{"formula": "HfWTi₂Si₄", "sg": "Pm", "case": "ε_biax = -3% in the (001) plane", "xc": "PET-MAD-S 1.6 (machine-learned potential)", "V/N [Å³/atom]": 14.5}
{"formula": "Ta₃B₂Si", "sg": "P-3m1", "xc": "DFT-LDA", "formation energy [eV atom⁻¹]": -0.49}
{"formula": "Ba₂VNbO₆", "sg": "P4/mmm", "xc": "DFT (PBEsol)", "bulk modulus K [GPa]": 161}
{"formula": "GaAlNP", "sg": "P3m1", "xc": "PET-OMat-S (machine-learned potential)", "remark": "without LO-TO splitting", "highest Γ-point phonon frequency [cm⁻¹]": 673}
{"formula": "AuCu3-type ScIn3", "sg": "Pm-3m", "case": "-3.6% uniaxial strain along [111]", "xc": "DFT (PBEsol)", "remark": "without LO-TO splitting", "highest Γ-point phonon frequency [cm⁻¹]": 210}
{"formula": "MgHg₂STe₂", "sg": "P3m1", "xc": "DFT (PBEsol)", "V/N [Å³/atom]": 30.8}
{"formula": "InGaAl₂O₆", "sg": "R3", "case": "ε_biax = +1.6% in the (0001) plane", "xc": "DFT (PBE)", "total energy per atom referenced to zero strain [meV per atom]": 6.643, "avg. in-plane stress (+ = tension) [GPa]": 6.756}
{"formula": "WSnSe₄", "sg": "P-6m2", "case": "in the WSnS₄ lattice", "xc": "rev-vdW-DF2", "density of states within about 0.2 eV of the Fermi energy [states/eV per atom]": 0.387}
{"formula": "Mg₂InPO₂", "sg": "I4/mmm", "xc": "DFT (PBEsol)", "cell length a [Å]": 3.864, "c-axis lattice parameter [Å]": 11.58, "density [g/cm3]": 4.350, "⟨dNN⟩ [Å]": 2.185}
{"formula": "HfWN₂", "sg": "P-6m2", "case": "ε_biax = +1.2% in the (0001) plane", "xc": "DFT (PBEsol)", "density of states within about 0.2 eV of the Fermi energy [states/eV per atom]": 0.357, "mean Fermi velocity ⟨vF⟩ [10⁵ m/s]": 2.778}
{"formula": "Pt₂Ni₃Ge₂Si₃", "sg": "P3m1", "case": "at 6 gigapascals", "xc": "SCAN", "density of states within about 0.2 eV of the Fermi energy [states/eV per atom]": 0.414}
{"formula": "TaNb₃C₃", "sg": "R3m", "case": "+1.5% biaxial (0001) strain at constant perpendicular cell length", "xc": "r2SCAN meta-GGA", "computed band gap Eg [eV]": 0.00}
{"formula": "theta-Al2O3", "sg": "C2/m", "case": "+2% biaxial strain in the (001) plane", "lab value": "unstrained Al2O3 (θ, C2/m): band gap 7.4 eV", "xc": "mBJ", "computed band gap Eg [eV]": 6.06}
{"formula": "SrClI", "sg": "F-43m", "xc": "DFT (PBE)", "V/N [Å³/atom]": 36.9}
{"formula": "ZnMn₃O₇", "sg": "R-3", "case": "ε_biax = +2% in the (0001) plane", "xc": "MACE-MPA-0 (machine-learned potential)", "V/N [Å³/atom]": 11.6}
{"formula": "digallium trisulfide (Ga₂S₃)", "sg": "Imm2", "lab value": "Ga2S3 (Cc): band gap 3.2 eV", "xc": "GW (G₀W₀@PBE)", "computed Eg (direct) [eV]": 2.997}
{"formula": "YRu4Al8", "sg": "I4/mmm", "case": "on the lattice of YFe4Al8", "xc": "DFT (PBE)", "computed band gap Eg [eV]": 0.00}
{"formula": "Mg5S3Se2", "sg": "R3m", "xc": "DFT (PBE)", "remark": "doubtful: it includes the strain energy of another functional's geometry", "formation energy [eV atom⁻¹]": -1.35}
{"formula": "AlB₂N₃", "sg": "R32", "xc": "DFT (PBE)", "cell length a [Å]": 4.695, "c-axis lattice parameter [Å]": 18.61, "density [g/cm3]": 2.541, "⟨dNN⟩ [Å]": 1.530}
{"formula": "cubic perovskite barium zirconium oxide", "case": "at 5 gigapascals", "lab value": "BaZrO3 (Pm-3m) at ambient pressure: volume 14.73 Å³/atom (diffraction)", "xc": "DFT (PBEsol)", "V/N [Å³/atom]": 14.2}
{"formula": "MnVAs₂", "sg": "P-3m1", "xc": "PET-OMat-S (machine-learned potential)", "V/N [Å³/atom]": 15.9}
{"formula": "ThGa₂C", "sg": "R-3m", "xc": "MACE-MPA-0 (machine-learned potential)", "remark": "without LO-TO splitting", "highest Γ-point phonon frequency [cm⁻¹]": 898}
{"formula": "Zn₄SeSTe₂", "sg": "P2/m", "xc": "MACE-MPA-0 (machine-learned potential)", "bulk modulus K [GPa]": 61}
{"formula": "La₆Fe₆As₁₂P₅", "sg": "Fmm2", "xc": "DFT (PBE)", "cell length a [Å]": 14.81, "cell length b [Å]": 15.08, "c-axis lattice parameter [Å]": 10.53}